Simulation summary

Q: What does HSE06 give for Ca$_{2}$PbO$_{4}$ (calcium orthoplumbate) [No. 55]?
A: The computed smallest direct band-gap energy E$_{g}$,dir is 3.13 eV, the computed energy gap including spin-orbit interaction is 2.88 eV, the calculated density is 6.06 g/cm^3 and the signed distance to the hull of all other phases (positive above) is -34 meV per atom.
Experiment gives Ca2PbO4 (Pbam) a band gap of 2.94 eV (orthorhombic, powder).

Q: What does HSE06 give for C3 In2 N6 [No. 167]?
A: The computed smallest direct band-gap energy E$_{g}$,dir is 3.39 eV and the computed energy gap including spin-orbit interaction is 3.39 eV.

Task: estimate the HSE06 result for 2H-silver aluminum oxide.
Answer: computed smallest direct band-gap energy E$_{g}$,dir 4.08 eV and computed energy gap including spin-orbit interaction 2.87 eV
In experiments on AgAlO2 (orthorhombic β, Pna21), the band gap is 2.95 eV.

Q: What does HSE06 give for Al4 Ga2 O9 [No. 165]?
A: The computed smallest direct band-gap energy E$_{g}$,dir is 6.72 eV, the calculated density is 4.90 g/cm^3 and the signed distance to the hull of all other phases (positive above) is 18 meV per atom.

Q: What does HSE06 give for Ge2 Li1 N3 [No. 36]?
A: The computed smallest direct band-gap energy E$_{g}$,dir is 4.30 eV.
Measurements on it find a band gap of 3.9 eV (powder, diffuse reflectance).

Q: What does HSE06 give for Ga1 N1 O2 Zn2 [No. 36]?
A: The computed smallest direct band-gap energy E$_{g}$,dir is 2.61 eV, the computed energy gap including spin-orbit interaction is 2.60 eV, the calculated density is 5.79 g/cm^3 and the signed distance to the hull of all other phases (positive above) is 19 meV per atom.

Q: What does HSE06 give for K2PbO3 [Cmc21]?
A: The computed smallest direct band-gap energy E$_{g}$,dir is 2.75 eV.

Q: What does HSE06 give for La2 O9 Si1 Ti2 [No. 12]?
A: The computed smallest direct band-gap energy E$_{g}$,dir is 4.27 eV.

Q: What does HSE06 give for Ag$_{2}$Mo$_{2}$O$_{7}$ (disilver dimolybdate) [No. 2]?
A: The computed smallest direct band-gap energy E$_{g}$,dir is 3.13 eV.
When Ag2Mo2O7 (P-1) is measured, the smallest direct gap is 2.71 eV (diffuse reflectance).

Task: estimate the HSE06 result for Hg2NpO4 [C2/c].
Answer: computed smallest direct band-gap energy E$_{g}$,dir 2.31 eV

Task: estimate the HSE06 result for SrPb3S4 [R-3m].
Answer: computed smallest direct band-gap energy E$_{g}$,dir 1.44 eV and computed energy gap including spin-orbit interaction 0.97 eV

Q: What does HSE06 give for As4 Rb2 Zn5 [No. 63]?
A: The computed smallest direct band-gap energy E$_{g}$,dir is 1.34 eV.

Q: What does HSE06 give for O7 Ti2 Zn3 [No. 36]?
A: The computed smallest direct band-gap energy E$_{g}$,dir is 4.30 eV.

Q: What does r²SCANh give for double perovskite barium magnesium tungstate?
A: The computed smallest direct band-gap energy E$_{g}$,dir is 4.23 eV, the calculated density is 7.24 g/cm^3 and the signed distance to the hull of all other phases (positive above) is -53 meV per atom.

Q: What does HSE06 give for B4 Lu2 O9 [No. 2]?
A: The computed smallest direct band-gap energy E$_{g}$,dir is 7.83 eV.

Q: What does HSE06 give for AgCu2SbSe4 [I-42m]?
A: The computed smallest direct band-gap energy E$_{g}$,dir is 0.29 eV and the computed energy gap including spin-orbit interaction is 0.22 eV.

Q: What does HSE06 give for Mg$_{3}$TeO$_{6}$ (magnesium orthotellurate) [No. 148]?
A: The computed smallest direct band-gap energy E$_{g}$,dir is 5.34 eV and the computed energy gap including spin-orbit interaction is 5.11 eV.

Q: What does HSE06 give for MgCd2ZnTe4 [I-4]?
A: The computed smallest direct band-gap energy E$_{g}$,dir is 2.12 eV and the computed energy gap including spin-orbit interaction is 1.82 eV.

Q: What does HSE06 give for zinc-blende magnesium selenide?
A: The computed smallest direct band-gap energy E$_{g}$,dir is 3.64 eV and the computed energy gap including spin-orbit interaction is 3.50 eV.
Experimentally, it has a band gap of 4.05 eV (zinc blende, 300 K) and a band gap of 4.0 eV (zincblende).

Q: What does HSE06 give for Ca2 N1 O3 P1 [No. 62]?
A: The computed smallest direct band-gap energy E$_{g}$,dir is 5.42 eV, the calculated density is 3.31 g/cm^3 and the signed distance to the hull of all other phases (positive above) is -7 meV per atom.

Q: What does HSE06 give for I3 Te1 Zn2 [No. 14]?
A: The computed smallest direct band-gap energy E$_{g}$,dir is 2.82 eV.

Task: estimate the HSE06 result for Cd2 Li2 O3 [No. 12].
Answer: computed smallest direct band-gap energy E$_{g}$,dir 1.82 eV

Q: What does HSE06 give for Cs2 O3 Sn2 [No. 199]?
A: The computed smallest direct band-gap energy E$_{g}$,dir is 2.22 eV and the computed energy gap including spin-orbit interaction is 2.12 eV.

Q: What does HSE06 give for Mg3 S2 Se1 [No. 9]?
A: The computed smallest direct band-gap energy E$_{g}$,dir is 4.08 eV.

Task: estimate the HSE06 result for Ca3 Pb1 Se4 [No. 47].
Answer: computed smallest direct band-gap energy E$_{g}$,dir 2.58 eV, computed energy gap including spin-orbit interaction 1.89 eV, calculated density 4.92 g/cm^3 and signed distance to the hull of all other phases (positive above) 13 meV per atom

Task: estimate the HSE06 result for Cs3 F7 Zn2 [No. 139].
Answer: computed smallest direct band-gap energy E$_{g}$,dir 7.42 eV

Q: What does r²SCAN+U+rVV10 give for Ni5 O8 [No. 166]?
A: The computed smallest direct band-gap energy E$_{g}$,dir is 1.32 eV.

Q: What does HSE06 give for Na1 O8 Sb5 [No. 2]?
A: The computed smallest direct band-gap energy E$_{g}$,dir is 3.78 eV, the calculated density is 5.01 g/cm^3 and the signed distance to the hull of all other phases (positive above) is 2 meV per atom.
Measurements on it find a density of 5.36 g/cm³.

Task: estimate the HSE06 result for Al2 Ge1 N4 Zn1 [No. 31].
Answer: computed smallest direct band-gap energy E$_{g}$,dir 4.40 eV and computed energy gap including spin-orbit interaction 4.40 eV

Q: What does HSE06 give for Gd2 O15 W4 [No. 14]?
A: The computed smallest direct band-gap energy E$_{g}$,dir is 5.49 eV and the computed energy gap including spin-orbit interaction is 5.40 eV.

Q: What does HSE06 give for Cu2 Hg1 S2 Se2 Si1 [No. 5]?
A: The computed smallest direct band-gap energy E$_{g}$,dir is 1.21 eV.

Q: What does HSE06 give for BiNbO$_{4}$ (bismuth orthoniobate) [No. 36]?
A: The computed smallest direct band-gap energy E$_{g}$,dir is 3.93 eV and the computed energy gap including spin-orbit interaction is 3.45 eV.
Experimentally, BiNbO4 (P-1) has a band gap of 3.36 eV (powder, diffuse reflectance). Experimentally, BiNbO4 (phase not stated) has a band gap of 3.5 eV.